Calculated properties

CuSeO3 in P-1, at 8 GPa / SCAN+rVV10 (remark: not the ground state) / volume per atom 10.8 Å³ per atom [observed: CuSeO3 (P21/c) at ambient pressure: volume = 13.36 Å³/atom (diffraction)]
Zr2CrMn2Fe in C2/m, no. 12 / r²SCAN (remark: doubtful) / volume per atom 15.9 Å³ per atom
ScZrP2 in R-3m / LAK / volume per atom 19.0 Å³ per atom
CsCl-type TiCo, +1% biaxial strain in the (110) plane / r²SCAN / volume per atom 13.5 Å³ per atom